Compound & Symmetry & System & Theory & Calculated energy band gap [eV] & experiment \\
\hline
reidite (zirconium silicate) & #88 & under biaxial strain of +2.4% in the (001) plane & DD-PBE0 & 6.43 & unstrained ZrSiO4 (body-centred tetragonal, I41/amd): band gap = 6.5 eV (approximate experimental value) \\
Ga2Pd2HfLa & #164 & - & DFT-HSE06 & 0.00 & - \\
TlAt & Fm-3m & - & SOGGA & 1.18 & - \\
AlLuY2O6 & #148 & at the lattice parameters of La2LuAlO6 & DD-r2SCANH & 6.90 & - \\
HfScNO2 & #24 & - & LAK & 2.94 & - \\
silver metaborate & #12 & - & HSE12s & 3.45 & - \\
PdZr3 & #223 & - & HSE12s+SOC & 0.00 & - \\
As2S2Se & Pnnm & - & DFT-HSE06 & 0.49 & As2S2Se (amorphous): optical gap = 1.79 eV (298 K, photon energy where absorption coefficient is about 8 cm-1, optical transmission) \\
Ga3AlAs2Sb2 & #5 & - & rSCAN & 0.92 & - \\
CaSb2S3O & #8 & - & DD-r2SCANH & 2.56 & - \\
Ge5Si3 & Pm & +3.6% biaxial strain in the (001) plane & WC & 0.00 & - \\
FeV2 & #164 & 7.5 GPa & DFT-r2SCAN & 0.00 & - \\
molybdenum diphosphide & #12 & at the lattice parameters of NbP2 & SCAN & 0.00 & unstrained MoP2 (orthorhombic Cmc21): band gap = 0 eV (metallic, no gap) \\
CsRbHgGeSe4 & I222 & - & DFT-HSE06 & 2.58 & - \\
SrBaO4 & #65 & under biaxial strain of +0.5% in the (100) plane & BEEF-vdW & 2.99 & - \\
Al3GaSb4 & #38 & - & DFT-HSE06 & 1.17 & - \\